Computed values

Crystal	Space group	System	Functional	Remark	Result	measured
YRuIn₅ (112)	P4/mmm, No. 123	-	DFT (r2SCAN)	-	surface energy 0.99 J/m²	-
Mo₂(PO₄)(P₂O₇)	C2, No. 5	-	r2SCAN+U	-	shear modulus 39 GPa; Young's modulus 100 GPa	-
MnSb3	Im-3	-	DFT (r2SCAN)	-	volume 25.6 Å³ per atom	-
FeCr₈Mo₇F₄₈	R3̄, No. 148	-	DFT (r2SCAN)	-	volume 12.7 Å³ per atom	-
CuBe8Al7Si8N24	P1	-	hybrid DFT (HSE06)	-	theoretical band gap 1.74 eV	-
InSbSe₃	Pnma, No. 62	silicon incorporated on the indium sublattice (Si_In)	a hydrogen-like model (on r2SCAN's band mass)	a hydrogen-like estimate	defect's donor level by HSE06, below the conduction-band bottom 0.01 eV; defect's deepest level by HSE06, from the nearer band edge 0.01 eV	-
MnFe₃Ga₂	C2/c, No. 15	-	DFT (r2SCAN)	-	volume 12.6 Å³ per atom	-
YSc₇In₂₄S₄₈	R3, No. 146	-	r2SCANh	-	theoretical band gap 2.46 eV	-
Sc3Rh5B2	P4/mbm	(311) surface	DFT (r2SCAN)	-	adsorption energy of CO by r2SCAN -2.334 eV	-
monoclinic NaSbS₂	C2/c, No. 15	-	DFT (r2SCAN)	-	energy of formation -0.81 eV per atom	-
CaAs₂O₆	P3̄1m, No. 162	-	a hybrid's calculation of manganese's light (HSE06 ΔSCF on r2SCAN+U's structure, scaled to measurement)	-	energy of Mn²⁺'s emission 2.461 eV	-
ordered Hg₀.₂₅Zn₀.₇₅Se	P4̄3m, No. 215	-	hybrid DFT (HSE06)	-	theoretical least direct gap 1.66 eV; theoretical band gap with spin-orbit coupling 1.52 eV	-
Hf₃ZrO	Cm, No. 8	-	DFT (r2SCAN)	-	elongation of the equilibrium shape 1.02; flatness of the equilibrium shape 1.03; mean surface energy of the equilibrium shape 1.924 J/m²; formation energy of a 5 nm particle -0.859 eV per atom; sphericity of the equilibrium shape 0.94	-
LaIrO₄	P2₁/c, No. 14	-	r2SCANh	-	net moment 0.00 μB per atom	-
defect chalcopyrite CdGa2Se4	I-4	-	r2SCAN+rVV10	-	volume 25.6 Å³ per atom	volume 25.28 Å³/atom (diffraction)
TeSe₅ (110)	C2, No. 5	-	r2SCAN+rVV10	-	surface energy 0.21 J/m²	-